Calculated properties

When a (010) slab of monoclinic Ge2N2O [Cc] (d_slab = 8.1 Å) is calculated with SevenNet-0 (machine-learned potential), the surface energy is 1.3 J/m2.

When a neutral Si vacancy (site 2 of 5) in GeSi5N8 [Pm] (28-atom cell, from the pure elements) is calculated with DFT-PBEsol (remark: doubtful: it includes the strain energy of another functional's geometry), the formation energy is 11.7 eV.

We ran DFT-PBEsol on the (101) surface of rutile GeO2 [P42/mnm] (9.7 Å film) and found that its ionization energy is 7.4 eV.

We ran DFT-PBE on a Ga-on-Al substitution in tetragonal NiCuAl2 [P4/mmm] (12.5% Ga doping) and found that its density of states within about 0.4 eV of the Fermi level is 0.250 states/eV per atom.

We ran DFT-PBE on a Ti-on-Nb substitution (site 4 of 4) in monoclinic Nb6AsP5 [C2] (8.33% Ti doping) and found that its lattice constant a is 4.758 Å, its lattice constant b is 11.49 Å, its lattice constant c is 7.498 Å, its mean distance from the doped site to its 6 nearest neighbours is 2.542 Å and its change in volume per atom is -0.192 %.

When a thin film exposing the (100) face of MnFeGe4 (~9 Å thick) is calculated with DFT-PBE, the lattice constant a is 4.964 Å, the lattice constant b is 5.932 Å, the mean distance to the nearest neighbour is 2.429 Å and the height between the outermost atoms is 7.783 Å.

We ran DFT (LDA) on the (100) surface of MgZnF4 [P-421m] (4.7 Å film) and found that its electron affinity is 4.8 eV.

When rhombohedral cesium germanium iodide [R3m] is calculated with DFT-r2SCAN, the lattice constant a is 8.460 Å and the lattice constant c is 10.96 Å. Measurements on CsGeI3 (R3m) find a = 8.358, c = 10.61 Å (293 K, diffraction).

When hexagonal Pt2Si3 [P6_3/mmc] is calculated with revPBE+SOC, the density of states within about 0.2 eV of the Fermi level is 0.312 states/eV per atom.

When the neutral H interstitial in fcc cobalt (27-atom supercell, referenced to the pure elements) is calculated with LAK (remark: doubtful: it includes the strain energy of another functional's geometry), the formation energy is 0.7 eV.

When Cd substituting for Pb in Ga4PbSi [R3m] (1 in 4) is calculated with DFT-PBEsol, the density of states within about 0.4 eV of the Fermi level is 0.404 states/eV per atom.

When a (001) slab of orthorhombic CaAg [Cmcm] (d_slab = 11.7 Å) is calculated with DFT (LDA) (remark: doubtful: it includes the strain energy of another functional's geometry), the surface energy is 0.8 J/m2.

We ran RPBE on a (11-20) slab of layered hexagonal aluminum nitride (d_slab = 9.9 Å) and found that its ionization energy is 4.5 eV. In experiments on AlN (P63mc), the ionisation energy is 9.5 eV (air-exposed epitaxial film, unchanged after sputter and anneal, synchrotron ARUPS).

We ran DFT (LDA) on a sheet of InGa3S4 (remark: doubtful) and found that its electron affinity is 4.4 eV.

When the neutral Li interstitial in tetragonal ordered Hf0.5Zr0.5O2 [P-4m2] (24-atom supercell, referenced to the pure elements) is calculated with MACE-MPA-0 (machine-learned potential), the formation energy is 0.8 eV.

When a (111) film of Rb2S (about 9 Å thick, with Cs for the outermost Rb) is calculated with DFT-r2SCAN, the electron affinity is 0.6 eV.

When a (010) slab of orthorhombic platinum silicide [Pnma] (d_slab = 7.2 Å) is calculated with DFT (LDA), the density of states within about 0.2 eV of the Fermi level is 0.376 states/eV per atom.

When a Br-on-S substitution (site 1 of 2) in monoclinic Cu2In2S3Se [C2] (1-in-12 replacement) is calculated with DFT-r2SCAN (remark: doubtful: it includes the strain energy of another functional's geometry), the substitution energy is 1.2 eV.

We ran RPBE on rhombohedral ScAgS2 [R3m] and found that its calculated band gap is 1.2 eV.

When zinc-blende boron phosphide is calculated with DFT-HSE06, the calculated band gap is 2.1 eV. In experiments on it, the band gap is 2.0 eV (300 K).

When NaAgGeS3 [P21] is calculated with DFT-PBE (remark: doubtful: the cell and its end members may not have kept one structure), the energy of mixing from Ag2GeS3 and Na2GeS3 in the Cmc21 structure is 0.357 meV/atom.

When the (110) surface of Au [Fm-3m] (4.3 Å film) is calculated with PBEsol+D3(BJ), the density of states within about 0.2 eV of the Fermi level is 0.386 states/eV per atom.

When the (11-20) surface of MgSiN2 [P3m1] (10.8 Å film) is calculated with DFT-r2SCAN, the ionization energy is 4.7 eV.

When orthorhombic Fe3CoPdNi [Amm2] is calculated with MACE-MPA-0 (machine-learned potential), the formation energy is 0.0 eV/atom.

When CdZnO2 [Pmc21] is calculated with DFT-PBEsol, the volume is 14 Å³/atom.

When a (11-20) slab of α-NaFeO2-type potassium bismuth sulfide (d_slab = 10.2 Å) is calculated with HSE06@PBE, the ionization energy is 4.8 eV.

When an Ag-on-Ni substitution in cubic NiMg [Pm-3m] (1-in-16 replacement) is calculated with SevenNet-0 (machine-learned potential), the substitution energy is -0.1 eV.

We ran DFT-PBEsol on the (110) surface of WMoSi4 [P4/mmm] (9.0 Å film) and found that its density of states within about 0.2 eV of the Fermi level is 0.455 states/eV per atom.

When Sn substituting for Al (4-fold site) in Al2CS [P3m1] (1 in 18) is calculated with DFT-PBEsol, the lattice constant a is 3.445 Å, the lattice constant c is 6.087 Å, the mean distance from the doped site to its nearest neighbour is 2.135 Å and the change in volume per atom is 1.505 %.

We ran PET-OMat-S+D3(BJ) (machine-learned potential) on a neutral missing Sc atom in tetragonal ordered Sc0.5Al0.5N [P4/mmm] (32-atom supercell, referenced to the pure elements) and found that its formation energy is 9.5 eV.

We ran DFT-r2SCAN on a (100) slab of orthorhombic tellurium [Cmmm] (d_slab = 6.8 Å) and found that its calculated band gap is 0.0 eV. Measurements on bulk Te (hexagonal, P3121) find a band gap of 0.32 eV (electrical conductivity).

When a neutral missing O atom in tetragonal zirconium germanate [I4_1/a] (supercell of 24 atoms) is calculated with DFT-PBEsol, the calculated gap between filled and empty levels is 2.627 eV.